Relaxed structures from a DFT study of Gd on Ba's site in BaTiO3 (R3m)

They can include metastable forms and reference structures, such as a clean host or a free molecule. Learned potentials proposed many of the starting structures, and made any amorphous part.

A periodic cell (Ba11GdO36Ti12, atomic moments summing to 0.9 μB), relaxed in HSE06 with forces of up to 0.17 eV/Å left:
60
Lattice="-5.6797 6.5584 -4.6628 2.8399 8.198 4.6628 5.6797 6.5584 -4.6628" pbc="T T T"
Ba -0.012 9.838 -6.994
O 2.848 9.763 -6.878
O 1.416 12.311 -6.889
O -1.346 12.353 -6.911
O 0.038 14.744 -6.9
O 1.462 17.236 -6.865
Ti 0.03 13.122 -5.983
Ba 2.868 11.47 -4.676
O 3.01 6.578 -4.585
O 4.389 8.926 -4.58
O -4.246 9.03 -4.567
O 0.024 11.45 -4.561
O 1.463 13.971 -4.574
O 4.219 13.973 -4.555
Ba -0.002 16.396 -4.642
O 2.837 16.406 -4.561
O -2.886 6.508 -4.547
O 1.43 9.022 -4.546
O -1.347 9.061 -4.547
Ti 5.71 9.769 -3.614
Ti 0.02 9.852 -3.599
Ti 2.806 14.744 -3.583
O 2.844 3.371 -2.368
Ba 5.651 13.076 -2.372
O 1.408 5.793 -2.263
Ba -2.822 8.186 -2.334
Ba 2.866 8.188 -2.337
Ba -0.013 13.129 -2.33
O 1.383 15.578 -2.263
O -1.375 5.771 -2.219
O 0.007 8.177 -2.217
O -1.449 10.705 -2.225
O 1.447 10.676 -2.217
O 4.204 10.662 -2.233
O 2.822 13.088 -2.248
O 4.29 15.577 -2.204
O -2.882 13.135 -2.14
Ti 0.025 6.577 -1.269
Ti 2.834 11.472 -1.279
Ti -2.837 11.426 -1.227
Ti 0 16.353 -1.156
Ti 5.637 16.365 -1.225
Ba 2.846 4.928 -0.014
Ba 0.009 9.832 0.016
Ba 2.837 14.744 0.001
O 0.013 4.84 0.1
O 1.44 7.38 0.104
O 4.235 7.415 0.111
O 2.839 9.826 0.112
O 1.364 12.329 0.106
O -1.451 12.383 0.102
O 4.318 12.36 0.051
O 7.168 12.466 0.073
Ti 2.872 8.221 1.077
Ti 5.688 13.048 1.118
Ti -0.037 13.139 1.06
Ba 2.838 11.474 2.324
O 4.05 8.921 2.542
O 1.405 8.956 2.508
Gd 2.582 8.056 4.277

A periodic cell (Ba11GdO36Ti12, charge +1), relaxed in DD-RSH-CAM with forces of up to 0.13 eV/Å left:
60
Lattice="-5.6797 6.5584 -4.6628 2.8399 8.198 4.6628 5.6797 6.5584 -4.6628" pbc="T T T"
Ba 0.028 9.845 -6.983
O -2.861 9.784 -6.859
O 2.839 9.834 -6.932
O -1.43 12.329 -6.876
O 1.33 12.36 -6.922
O -0.039 14.747 -6.88
O 1.485 17.279 -6.857
Ti -0.033 13.132 -5.986
Ba 2.841 11.473 -4.674
Ba 0.018 16.413 -4.653
O -2.997 6.536 -4.564
O 2.862 6.566 -4.55
O 0.005 11.415 -4.557
O -1.418 9.008 -4.542
O 1.373 9.04 -4.538
O 4.261 9.027 -4.545
O -1.452 13.964 -4.514
O 1.491 13.982 -4.548
O 4.23 13.958 -4.546
O 2.879 16.4 -4.533
O 1.431 18.96 -4.526
Ti 0.033 9.847 -3.589
Ti 5.643 9.771 -3.616
Ti 2.865 14.736 -3.596
Ba 0.059 13.095 -2.368
Ba 0.033 3.283 -2.326
Ba -2.851 8.199 -2.331
Ba 2.833 8.201 -2.32
Ba 5.704 13.099 -2.332
O -1.422 5.776 -2.243
O 1.354 5.789 -2.219
O -0.023 8.168 -2.205
O -1.457 10.736 -2.197
O 1.446 10.681 -2.218
O 4.208 10.685 -2.217
O 2.844 13.095 -2.22
O 1.373 15.603 -2.204
O 4.365 15.586 -2.206
O -2.822 13.203 -2.072
O -1.451 15.537 -2.098
Ti -0.005 6.566 -1.27
Ti 2.869 11.481 -1.274
Ti -2.828 11.443 -1.208
Ti 5.738 16.346 -1.224
Ti 0.069 16.425 -1.207
Gd -2.449 14.599 -0.309
Ba 2.831 4.917 0.01
Ba 0.021 9.827 0.015
Ba 2.864 14.751 0
O 1.319 2.372 0.124
O 0.006 4.841 0.108
O 2.858 9.812 0.148
O 1.356 12.344 0.107
O 4.328 12.331 0.106
O -1.464 12.47 0.118
O 1.462 7.398 0.152
Ti 2.857 8.199 1.084
Ti 0.034 13.079 1.129
Ti 5.734 13.171 1.051
O 1.472 9.029 2.558

A periodic cell (Ba11GdO36Ti12, atomic moments summing to 0.9 μB), relaxed in DD-RSH-CAM with forces of up to 0.19 eV/Å left:
60
Lattice="-5.6797 6.5584 -4.6628 2.8399 8.198 4.6628 5.6797 6.5584 -4.6628" pbc="T T T"
O 2.847 9.766 -6.891
O 1.417 12.309 -6.882
O -1.352 12.365 -6.902
O 0.025 14.746 -6.902
O 1.446 17.239 -6.85
Ti 0.031 13.125 -5.986
Ba 2.871 11.477 -4.679
Ba -0.001 16.391 -4.656
O 2.997 6.58 -4.599
O 4.38 8.944 -4.59
O -4.244 9.032 -4.567
O 1.43 9.029 -4.552
O 0.038 11.441 -4.565
O 1.481 13.971 -4.573
O 2.853 16.411 -4.555
O -2.825 6.502 -4.538
O -1.332 9.062 -4.546
O -1.44 13.971 -4.545
O 4.228 13.976 -4.535
Ti 5.71 9.761 -3.621
Ti 0.025 9.855 -3.603
Ti 2.802 14.754 -3.572
O 2.86 3.373 -2.369
Ba 5.642 13.066 -2.376
O 1.393 5.797 -2.269
Ba -2.819 8.183 -2.322
Ba 2.864 8.187 -2.338
Ba -0.013 13.125 -2.337
O 1.394 15.583 -2.273
Ba 2.83 18.043 -2.338
O -1.374 5.769 -2.206
O -0.006 8.175 -2.214
O -1.463 10.719 -2.229
O 1.431 10.681 -2.216
O 4.177 10.667 -2.244
O 2.813 13.086 -2.237
O 4.283 15.588 -2.203
O -2.9 13.128 -2.149
Ti 0.022 6.581 -1.266
Ti 2.819 11.471 -1.279
Ti -2.842 11.422 -1.229
Ti 5.63 16.373 -1.227
Ti 0.005 16.349 -1.148
Ba 2.848 4.929 -0.014
Ba 0.01 9.833 0.018
Ba 2.84 14.738 0.005
O 0.018 4.835 0.107
O 1.452 7.378 0.104
O 2.851 9.817 0.127
O 1.371 12.312 0.109
O 4.336 12.349 0.056
O -1.444 12.401 0.087
O 7.172 12.486 0.08
Ti 2.881 8.213 1.078
Ti 5.683 13.048 1.125
Ti -0.035 13.138 1.053
Ba 2.835 11.473 2.325
O 4.059 8.895 2.547
O 1.402 8.953 2.507
Gd 2.53 8.03 4.244
